Simulation summary

rev-vdW-DF2 run on orthorhombic ordered W0.5Mo0.5 (space group Cmmm), (100) surface, film thickness 9.4 Å finished: calculated band gap Eg = 0.0 eV
DFT-LDA run on FeB-type lanthanum monosilicide finished: calculated band gap Eg = 0.0 eV [expt.: band gap 0 eV (a metal, no gap)]
PBE+D3 run on trigonal GaAl2Sb3 (space group P3m1), (11-20) surface, film thickness 8.8 Å finished: calculated band gap Eg = 0.8 eV
DFT-LDA run on monoclinic TiPtSe2Te2 (space group Pm), 2D sheet, 1L finished: calculated band gap Eg = 0.0 eV
HSE06@PBE run on galena (lead sulfide), (110) surface, film thickness 8.3 Å finished: calculated band gap Eg = 1.9 eV [expt.: bulk PbS (Fm-3m): band gap 0.4 eV (bulk)]
HSE06 hybrid DFT run on α-GeSe (space group Pnma), sheet, 1 layer finished: calculated band gap Eg = 1.6 eV [expt.: GeSe (Pnma): band gap 1.26 eV (nanostructure, 4 layers, diffuse reflectance)]
r2SCAN meta-GGA run on sulvanite-type copper tantalum selenide finished: calculated band gap Eg = 1.8 eV [expt.: band gap 2.35 eV]
HSE06@PBE run on orthorhombic CdInGaO4 (space group Imma) finished: calculated band gap Eg = 2.5 eV
DFT (PBE) run on L10 NiPt (space group P4/mmm), (110) surface, film thickness 9.6 Å finished: calculated band gap Eg = 0.0 eV [expt.: bulk Pt0.5Ni0.5 (alloy, disordered fcc, Fm-3m): band gap 0 eV (a metal, no gap)]
PBEsol+D3 run on low quartz (silica), (0001) surface, film thickness 7.3 Å finished: calculated band gap Eg = 3.8 eV [expt.: bulk SiO2 (quartz, P3121): band gap 9.0 eV (approximate)]
PBE+D3(BJ) run on orthorhombic antimony selenide (Sb2Se3) (space group Pnma) finished: calculated band gap Eg = 0.8 eV [expt.: band gap 1.2 eV (300 K)]
GW (G0W0@PBE) run on orthorhombic Na3LiBr2Cl2 (space group Cmm2) finished: calculated band gap Eg = 7.1 eV
DFT (PBE) run on tetragonal Sr2ZrTiO6 (space group P4mm) finished: calculated band gap Eg = 2.6 eV
DFT-LDA run on monoclinic ordered Ge0.4Si0.6 (space group C2/m) finished: calculated band gap Eg = 0.4 eV
HSE06@PBE run on monoclinic HfPtS4 (space group C2/m), 2D sheet, 1L finished: calculated band gap Eg = 1.6 eV
HSE06@PBE run on orthorhombic ordered CdS0.5Se0.5 (space group Pmn21), (100) surface, film thickness 4.2 Å finished: calculated band gap Eg = 2.8 eV
rev-vdW-DF2 run on SnGeS2 (space group Pmc21), sheet, 2 layers finished: calculated band gap Eg = 1.1 eV
DFT (PBEsol) run on niobium (Nb), film, in (110) orientation,, approx. thickness 12 Å, Ag instead of the outermost Nb finished: calculated band gap Eg = 0.0 eV
HSE06@PBE run on NaBiSSe (space group R3m), (11-20) surface, 6.1 Å film finished: calculated band gap Eg = 1.3 eV
r2SCAN+SOC run on AgAl (space group R-3m), (11-20) surface, 10.4 Å film finished: calculated band gap Eg = 0.0 eV
HSEsol run on rhombohedral Al4P2AsSb (space group R3m), (11-20) surface, film thickness 8.0 Å finished: calculated band gap Eg = 1.4 eV
HSE06@PBE run on cubic yttrium chloride (YCl3) (space group Pm-3m) finished: calculated band gap Eg = 5.6 eV
HSE06+D3(BJ) run on 9R-zinc sulfide, (11-20) surface, film thickness 3.7 Å finished: calculated band gap Eg = 4.3 eV [expt.: bulk ZnS (phase not stated): band gap 3.54 eV (300 K, direct)]
SCAN run on Si6C5Ge (space group Pmm2) finished: calculated band gap Eg = 0.0 eV
DFT (PBE) run on potassium yttrium tetrafluoride (KYF4), film, in (11-20) orientation,, thickness ≈ 8 Å, indices referred to the ordered cell, Rb substituted for the outermost K finished: calculated band gap Eg = 6.4 eV
GLLB-SC run on In2AlAs3 (space group I-4m2), (100) surface, 8.4 Å film finished: calculated band gap Eg = 2.0 eV
DFT (PBE) run on Ta3CrTe3Se5, 2D sheet finished: calculated band gap Eg = 0.0 eV
HSE06@PBE run on rhombohedral ordered In0.5Al0.5N (space group R3m), (11-20) surface, film thickness 9.9 Å finished: calculated band gap Eg = 2.0 eV [expt.: In0.5Al0.5N (alloy, wurtzite, P63mc): optical gap 2.56 eV (film, sputtered on sapphire, degenerate n-type 10^20-10^21 cm-3, Burstein-Moss shifted)]
r2SCAN+rVV10 run on In3Ga9TeSe2S9 (space group P31m) finished: calculated band gap Eg = 1.4 eV
DFT (PBEsol) run on In2Sc2GaAlN6 (space group Cm) finished: calculated band gap Eg = 1.8 eV
HSE06@PBE run on orthorhombic SnSi11 (space group Pmm2) finished: calculated band gap Eg = 0.8 eV
DFT-LDA run on monoclinic NbWTi2O8 (space group Pm) finished: calculated band gap Eg = 0.0 eV